Computed values

1. Li$_2$NiTiO$_4$ (P2/c, No. 13): r2SCAN+U magnetic moment 0.00 μ_B/atom
2. lithium metaaluminate (LiAlO$_2$) (P4/nmm, No. 129): r2SCAN+rVV10 magnetic moment 0.00 μ_B/atom
3. RbInAl$_2$Te$_5$ (Cm, No. 8): r2SCAN+rVV10 crystallographic density D$_x$ 4.59 g/cm³, atomisation energy per atom 3.26 eV/atom
4. titanium trihydride (TiH$_3$) (Pm$\bar{3}$n, No. 223): a learned potential, harmonic, on a structure that the potential relaxed and DFT didn't minimum optical mode frequency at Γ from a machine-learning force field (MLFF, imaginary modes negative) 261 cm^-1, MLIP highest zone-center phonon frequency without the non-analytical correction 1426 cm^-1, lowest phonon frequency at cell-doubling wavevectors from a machine-learning potential (negative if imaginary) -136 cm^-1, imaginary soft-mode frequency from an ML potential (most negative value, 0 if none) -136 cm^-1, MLIP maximum phonon frequency 1426 cm^-1
5. Sr$_2$GeSe$_4$ (P2$_1$, No. 4): DFT-HSE06 calculated VBM–CBM gap 2.60 eV; vs expt.: Sr2GeSe4 (Ama2): band gap = 2.0 eV (optical)
6. Pd$_2$AgAuH$_2$ (Cmmm, No. 65): DFT-r2SCAN calculated VBM–CBM gap 0.00 eV
7. Pd$_3$Al$_7$ (Im$\bar{3}$m, No. 229): a learned potential, Reuss's bound at 300 K, on a structure that the potential relaxed and DFT didn't Reuss bulk modulus at 300 K from a machine-learning interatomic potential 116.8 GPa
8. KW2O6 (Fm-3m): DFT-PBEsol volume per atom 12.7 Å³/atom
9. Ac2ZnGeO6 (Fm-3m): DFT-HSE06 calculated minimum direct energy gap 4.64 eV
10. LiTi$_3$Al$_4$ (P4/mmm, No. 123): phonons alone in r2SCAN, at 300 K electron mean free path λ at 300 K (r2SCAN) 5.8 nm
11. Fe$_2$RuSi (F$\bar{4}$3m, No. 216): DFT-r2SCAN magnetic moment 1.30 μ_B/atom; vs expt.: Fe2RuSi (Fm-3m): saturation moment per atom = 1.218 μB (saturation magnetization at 5 K)
12. InPb$_3$ (R$\bar{3}$m, No. 166): PBEsol with the coupling to phonons Sommerfeld coefficient 10.09 mJ/(mol K²)
13. CsAg$_3$Re$_4$O$_{16}$ (C2, No. 5), window: 700 1400: DFT-r2SCAN wavenumber of the most intense Raman band in the 700–1400 cm⁻¹ region 971 cm^-1, absolute Raman efficiency of the dominant line in the 700–1400 cm⁻¹ window 305.9 10⁻⁹ per cm and steradian, total Raman dS/dΩ (non-LO modes, 700–1400 cm⁻¹) 1127.1 10⁻⁹ per cm and steradian, peak area of the strongest Raman mode in the 700–1400 cm⁻¹ region normalized to the area of the entire spectrum 16 %, frequency of the highest optical mode at q = 0 neglecting LO–TO splitting 1000 cm^-1
14. Rb$_3$TlF$_6$ (I4/mmm, No. 139): DFT-r2SCAN volume per atom 22.6 Å³/atom; vs expt.: volume = 20.11 Å³/atom (diffraction)
15. MgRh$_3$Al$_2$ (P$\bar{3}$m1, No. 164): DFT-PBEsol resistivity ρ at 300 K 3.0 micro-ohm cm
16. LuCo$_2$B$_2$C (I4/mmm, No. 139): DFT-r2SCAN largest local moment 0.95 Bohr magnetons, magnetization 0.00 T, absolute DOS spin polarization at E$_F$ 0.0 %, energy change from FM to the most stable non-FM ordering -29 meV per magnetic atom